Simulation summary

formula  symmetry  case  theory  remark  result  observed
BaSi$_2$  P6/mmm, No. 191  -  r2SCAN+rVV10  -  density of electronic states g(E) within roughly 0.4 eV on either side of the Fermi level 0.518 states/eV per atom  -
Ti2NbMo5  I4/mmm  neutral Mo-on-Nb antisite, 32-atom cell  r2SCAN+D3(BJ)-ATM  -  density of electronic states g(E) within roughly 0.4 eV on either side of the Fermi level 0.942 states/eV per atom  -
Ti$_2$PtAl$_3$(10-10)  P6$_3$/mmc, No. 194  d$_{slab}$ = 13.4 Å  HSE06  -  density of electronic states g(E) within roughly 0.2 eV on either side of the Fermi level 0.337 states/eV per atom; spin polarisation near the Fermi level -8.45 %; highest spin magnetic moment among all atomic sites 1.240 μ_B  -
BaMn$_2$Bi$_2$(100)  I4/mmm, No. 139  d$_{slab}$ = 9.1 Å  r2SCAN  not the ground state  density of electronic states g(E) within roughly 0.2 eV on either side of the Fermi level 0.660 states/eV per atom; spin polarisation near the Fermi level -52.46 %; highest spin magnetic moment among all atomic sites 4.053 μ_B  -
Ca$_5$In  P4/mmm, No. 123  V$_\text{Ca}^{×}$ (site 2 of 3), 24-atom supercell, Ca-rich conditions  PET-OMAD-S (machine-learned potential)  -  formation energy 1.39 eV  -
BaZrO3  I4/mcm  Ca substituting for Zr, 25% Ca  r2SCAN+SOC  -  total spin moment per cell 1.984 μ_B; highest spin magnetic moment among all atomic sites 0.298 μ_B; maximum absolute local orbital moment 0.005 μ_B  -
Y$_2$Ru$_4$BCP$_2$  C2/m, No. 12  -  LDA  doubtful: it includes the strain energy of another functional's geometry  mixing energy relative to YRu$_2$CP and YRu$_2$BP in the Cmcm structure -0.827 meV per atom  -
Nb$_3$S$_4$  P6$_3$/m, No. 176  O$_\text{S}$ (6-fold site), 1 out of 16  LDA  -  density of electronic states g(E) within roughly 0.4 eV on either side of the Fermi level 0.443 states/eV per atom  -
TaRu$_2$(001)  I4$_1$/amd, No. 141  d$_{slab}$ = 18.0 Å  WC  -  density of electronic states g(E) within roughly 0.2 eV on either side of the Fermi level 0.948 states/eV per atom  -
Ge$_3$Se$_2$Te(010)  P2$_1$/m, No. 11  d$_{slab}$ = 4.0 Å  r2SCAN  doubtful: it includes the strain energy of another functional's geometry  E$_{surf}$ 0.07 J/m^2  -
Hf$_2$Zr$_2$GaSi  C2, No. 5  -  HSE06  -  longitudinal sound velocity v$_l$ (polycrystalline) 5.273 km/s; speed of sound (shear waves, polycrystal) 3.177 km/s; Debye temperature derived from elastic moduli 388.0 K  -
Al$_3$GaNPAs$_2$  Cm, No. 8  -  rSCAN  doubtful: it includes the strain energy of another functional's geometry  mixing energy relative to Ga$_4$NPAs$_2$ and Al$_4$NPAs$_2$ in the I-42m structure -2.240 meV per atom  -
CdAlCl$_4$  P-1, No. 2  -  HSE06+D3  -  cell parameter a 6.620 Å; b lattice parameter 6.635 Å; cell length c 9.498 Å; calculated density 2.656 g/cm^3; average distance from each atom to its closest neighbor 2.221 Å; average spacing between neighboring layers 9.225 Å  b = 6.555 Å (single crystal, single-crystal structure determination, on the paper's own axes)
MgHf$_2$S$_4$  C2/m, No. 12  -  PET-OMat-S (machine-learned potential)  without LO-TO splitting  maximum zone-center phonon frequency (no LO-TO splitting) 336 1/cm  -
Ti3Fe  Cmcm  neutral Fe interstitial, 24-atom cell, Fe-rich  PET-OMat-S (machine-learned potential)  -  formation energy 1.27 eV  -
Ti$_2$MoNi(110)  P4/mmm, No. 123  d$_{slab}$ = 4.4 Å  v2-sregTM  -  density of electronic states g(E) within roughly 0.2 eV on either side of the Fermi level 1.169 states/eV per atom  -